SrMg2P2 [P-3m1, #164] by GW (G0W0@PBE) -> calculated min. direct gap 2.975 eV
IrCo3 [R-3m, #166] by DFT-PBEsol -> DOS within ~0.2 eV of E_F 1.340 states/eV per atom, average Fermi velocity 2.850 10⁵ m/s, spin polarization near E_F -37.46 %, maximum local spin moment 1.814 Bohr magnetons
ScNbS4 [P2/m, #10] by DFT-PBEsol -> calculated band-gap energy 0.0 eV
InCu7O4 [C2/m, #12] by DFT-PBE -> calculated min. direct gap 0.651 eV
K2HfMoS6 [P4/mmm, #123], under 6 GPa pressure by DFT (LDA) (remark: doubtful) -> DOS within ~0.2 eV of E_F 0.430 states/eV per atom
InGa2Sb3 [P63mc, #186] by DFT-PBE -> average volume per atom 32 A^3/atom
ordered PbTi0.5Zr0.5O3 [P4/mmm, #123] by DFT-PBEsol -> harmonic average of the effective mass of holes over crystal directions 0.432 m_0
W5Ge3Si7 [Fmm2], +2% uniaxial strain along [100] by DFT-PBE -> lattice parameter along the a axis 4.710 Å, cell parameter along the b axis 23.05 Å, c-axis lattice parameter 7.964 Å, ρ 10.25 g/cm3, mean distance to the closest neighbouring atom 2.612 Å, shortest Ge–X distance (X in the first shell) 2.605 Å
SnSiO4 [P21/c] by MACE-MPA-0 (machine-learned potential) -> average volume per atom 10 A^3/atom
GaY5N6 [Cm] by DFT-PBE -> average volume per atom 17 A^3/atom
ordered GaTe0.5Se0.5 [P-6m2, #187], P-6m2 atomic arrangement with 35% mixed pairs by PET-MAD-S 1.6+D3(BJ) (machine-learned potential) -> average volume per atom 27 A^3/atom
ordered Mg0.5Zn0.5O [P-4m2, #115], biaxially strained by -1.2% in the (100) plane by GW (G0W0@PBE) -> calculated band-gap energy 3.6 eV; vs experiment: Mg0.5Zn0.5O (alloy): band gap 4.5 eV (film, metastable solid solution)
Ba2Y2Fe4O11 [Cmmm, #65] by PBE+U -> maximum local spin moment 4.250 Bohr magnetons
Sc2AlBiO6 [R3, #146], biaxially strained by -1% in the (0001) plane by PET-MAD-S 1.6 (machine-learned potential) -> elastic strain energy 2.895 meV per atom, average in-plane stress (tensile positive) -3.983 GPa
tetragonal bismuthyl iodide by vdW-DF2 -> formation enthalpy -1.2 eV atom⁻¹
zinc-blende AlAs [F-43m], -1% biaxial strain in the (001) plane by PBE+D3 -> elastic strain energy 1.597 meV per atom, average in-plane stress (tensile positive) -1.106 GPa
YLuAl2O6 [P-3m1, #164], under 10 GPa pressure by PET-OMat-S+D3(BJ) (machine-learned potential) -> average volume per atom 11 A^3/atom
PtSeTe [P3m1], +2.4% uniaxial strain along [11-20], other dimensions held by DFT-PBEsol -> calculated band-gap energy 0.0 eV
Nb2P5 [Pnma, #62], ε_biax = +1% in the (001) plane, all other strains zero by DFT-PBE -> mean distance to the closest neighbouring atom 2.423 Å, shortest Nb–X distance (X in the first shell) 2.526 Å, distance from niobium to the furthest atom in its first coordination sphere 3.025 Å
PdSe2 [Pa-3] by PET-OMAD-S (machine-learned potential) -> average volume per atom 19 A^3/atom; vs experiment: PdSe2 (Pbca): volume 21.20 Å³/atom (diffraction)
TiGeC2 [P63mc, #186] by PET-OMat-S (machine-learned potential) -> bulk modulus B 157 GPa
Nb4Co7Cu [P2/m, #10], under uniaxial strain of +0.5% in the [001] direction by DFT-PBE -> average volume per atom 13 A^3/atom
TiTaRu2 [P4/mmm, #123] by DFT-PBE -> Debye characteristic temperature from elastic data 341.0 K
InAlS3 [R3c, #161], biaxially strained by +2% in the (0001) plane by DFT-PBEsol -> lattice parameter along the a axis 6.428 Å, c-axis lattice parameter 16.55 Å, ρ 4.003 g/cm3, mean distance to the closest neighbouring atom 2.449 Å, shortest S–X distance (X in the first shell) 2.423 Å, distance from sulfur to the furthest atom in its first coordination sphere 2.698 Å